* Cd2SeTe (P3m1): PET-MAD-S 1.6 (machine-learned potential) (remark: without LO-TO splitting) highest zone-center phonon frequency 169 cm-1
* rock-salt GaAs (Fm-3m), on the lattice of AlAs: PBEsol (remark: doubtful; without LO-TO splitting) highest zone-center phonon frequency 149 cm-1; vs experimental value: unstrained GaAs (F-43m): highest zone-centre phonon 268.2 cm⁻¹ (far-infrared ellipsometry)
* GeSi2O6 (C222): PET-MAD-S 1.6+D3(BJ) (machine-learned potential) (remark: without LO-TO splitting) highest zone-center phonon frequency 1157 cm-1
* gallium antimonide (GaSb), lattice fixed to that of InSb: PBE (remark: without LO-TO splitting) highest zone-center phonon frequency 155 cm-1; vs experimental value: unstrained GaSb (zinc blende, F-43m): highest zone-centre phonon 225.6 cm⁻¹ (Raman scattering)